Compound & Symmetry & Case & Functional & Remark & Result & experimental value \\
\hline
Ge$_{2}$Mn$_{2}$Y & I4/mmm & - & r2SCAN & - & average volume per atom 18.1 Å³/atom & - \\
potassium metaarsenate & P2$_{1}$2$_{1}$2$_{1}$ & - & r2SCAN & - & formation energy -1.65 eV/atom & - \\
Y2MgTe4 & R-3m & - & r²SCAN+rVV10 & - & shear elastic modulus 19 GPa; modulus of elasticity 46 GPa & - \\
tribarium tungstate & Fm-3m & - & HSE06 & - & calculated smallest valence-to-conduction band separation at the same k-point 4.15 eV; calculated band gap in the presence of spin-orbit coupling 4.10 eV & - \\
BeTe$_{2}$Zn & P-4m2 & - & HSEsol & - & formation energy -0.52 eV/atom & - \\
Sc3Zn3O & Fd-3m & (111) surface & the study of a molecule's splitting in DFT (r²SCAN, on a path from the gas that only a learned potential relaxed) & on the ScZn side of (111) & dissociative adsorption barrier of gas-phase H$_{2}$ (r2SCAN) 0 eV & - \\
Fe$_{7}$V$_{2}$ & P-3m1 & - & r2SCAN & - & average volume per atom 12.0 Å³/atom & - \\
Ga$_{3}$Ru & P4$_{2}$/mnm & temperature: 300, doping: 20 & r²SCAN's bands with HSE06's correction to the gap (with spin-orbit coupling) & - & calculated E$_{g}$ with SOC (negative values indicate band overlap) 0.80 eV & - \\
InAlO2 & R-3m & interstitial C & r2SCAN & may include the filling of a band & binding energy E$_{b}$ of one inserted C atom -6.03 eV & - \\
CaF$_{6}$Sn & R-3 & - & HSE06 & - & calculated smallest valence-to-conduction band separation at the same k-point 8.13 eV; calculated band gap in the presence of spin-orbit coupling 8.10 eV & - \\
In$_{6}$Ir$_{4}$La & I-42m & - & r2SCAN & - & formation energy -0.40 eV/atom & - \\
Ge$_{2}$Hf$_{2}$Nb(211) & P4/mbm & - & r²SCAN+rVV10 & - & vacuum work function 4.16 eV & - \\
kesterite AZTS & - & - & the study of doping limits (r²SCAN, against HSE06's band edges) & - & n-type doping limit below the conduction band minimum 0.14 eV; p-type doping limit relative to the valence band maximum 0.14 eV & - \\
Ge$_{2}$O$_{7}$SrZr & P2$_{1}$/c & - & r2SCAN & - & density 4.62 g cm⁻³; energy relative to the most stable decomposition products 13 meV/atom; cohesive energy per atom 5.85 eV/atom & - \\
In$_{17}$MnMo$_{3}$O$_{36}$ & P1 & - & r2SCAN & the magnetic order is undecided & magnetization M 0.07 μ_B/atom & - \\
FeO$_{24}$P$_{6}$SbTi$_{2}$Zn$_{2}$ & P1 & - & r²SCAN+U & - & formation energy -2.40 eV/atom & - \\
GaLi$_{4}$Pd$_{3}$(31-42) & R-3m & - & r2SCAN & - & E$_{surf}$ 1.03 J m⁻² & - \\
quartz-type boron orthophosphate & - & - & r²SCAN+rVV10 & - & bulk modulus K 101 GPa & BPO4 (I-4): bulk modulus = 56 GPa (powder, high-pressure X-ray diffraction) \\
FeGa$_{2}$Mn & Pmmm & - & r2SCAN & - & formation energy -0.17 eV/atom & - \\
Nd2Rh4In3 & Cmce & (150) surface & r2SCAN & - & E$_{surf}$ 1.36 J m⁻² & - \\
wurtzite-stannite CdCu$_{2}$S$_{4}$Si & - & - & r2SCAN & - & density 4.30 g cm⁻³; energy relative to the most stable decomposition products -17 meV/atom; cohesive energy per atom 3.80 eV/atom & density = 4.27 g/cm³ (orthorhombic, X-ray density) \\
Ba2Ru3O8 & C2/m & - & r2SCAN & - & formation energy -1.78 eV/atom & - \\
Ge$_{2}$NiZr$_{2}$ & C2/m & - & r2SCAN & - & average volume per atom 16.9 Å³/atom & - \\
Ba4YCuW2O12 & P4/mmm & - & r2SCAN & - & magnetization M 0.00 μ_B/atom & - \\